Calculated properties

Sn4S5Se2Te (space group Cm), +0.75% biaxial strain in the (001) plane by r²SCAN → mean atomic volume 26.3 Å³/atom
W4GeSi7 (space group Amm2), at 2 GPa by r²SCAN → a-axis lattice constant 9.099 angstrom, lattice parameter b 4.548 angstrom, c-axis length 7.830 angstrom, ρ 10.30 g/cm3, average nearest-neighbour interatomic distance 2.588 angstrom, shortest Si–X distance (X in the first shell) 2.575 angstrom
cubic strontium zirconium oxide by CHGNet 0.3.0 (machine-learned potential) → Hill shear modulus 62.56 GPa, Young's modulus (Voigt–Reuss–Hill average) 164.6 GPa, elastic modulus C11 284.6 GPa, elastic modulus C12 81.20 GPa, elastic modulus C44 44.70 GPa, Hill-averaged Poisson ratio 0.316; vs experiment: SrZrO3 (Pnma): Poisson's ratio = 0.25; SrZrO3 (perovskite, Pnma): Young's modulus = 170 GPa
ordered Sc0.5In0.5N (space group P4/mmm, no. 123) by r²SCANh → calculated band gap Eg 1.59 eV
chalcopyrite zinc germanium diarsenide by PET-MAD-S 1.6 (machine-learned potential) → mean atomic volume 22.6 Å³/atom; vs experiment: volume = 22.40 Å³/atom (diffraction)
Ba2FeNbO6 (barium ferroniobate) (space group P4/mmm, no. 123) by GGA-PBEsol (remark: not the ground state) → average DOS within approximately ±0.2 eV of the Fermi level 0.258 states/eV per atom, spin polarization P close to the Fermi level -44.21 %, maximum atom-resolved spin moment 3.317 μ_B
ScPb2SbO6 (space group P4/mmm) by GGA-PBEsol (remark: without LO-TO splitting) → highest Γ-point phonon frequency 788 cm-1
cubic strontium tin oxide by GGA-PBE → electron effective mass m* 0.18 m0
ordered In0.75Ga0.25N (space group P6_3mc, no. 186), +2% biaxial strain in the (10-10) plane by LDA (remark: doubtful: the gap is so narrow that the bands may be crossed or inverted) → calculated direct band gap 0.031 eV
NbMo3C2N2 (space group P3m1, no. 156), +2.4% biaxial strain in the (0001) plane by PET-MAD-S 1.6 (machine-learned potential) → mean atomic volume 10.8 Å³/atom
TiAl (titanium monoaluminide) (space group P4/nmm, no. 129), -0.5% uniaxial strain along [100] by GGA-PBEsol → average DOS within approximately ±0.2 eV of the Fermi level 0.919 states/eV per atom, avg. Fermi velocity vF 2.671 10⁵ m/s, energy relative to the unstrained structure 0.269 meV per atom, σ_uniaxial (tensile > 0) -0.867 GPa
NiCu7 (space group Cmmm, no. 65), at 8 GPa by GFN1-xTB (tight binding) → mean atomic volume 12.4 Å³/atom
Ba2Ni3F10 (space group C2/m, no. 12) by PBE+U → net spin moment 0.00 μB/atom
NaLiI6O16 (space group P-4, no. 81), at 5 GPa by HSE06+D3(BJ) → calculated direct band gap 3.991 eV
AlB3N4 (space group Imm2), at 4.5 GPa by PBE+D3(BJ) → calculated direct band gap 2.530 eV
Ba2ZrSnO6 (space group P4/mmm, no. 123) by GGA-PBEsol → electron effective mass m* 0.40 m0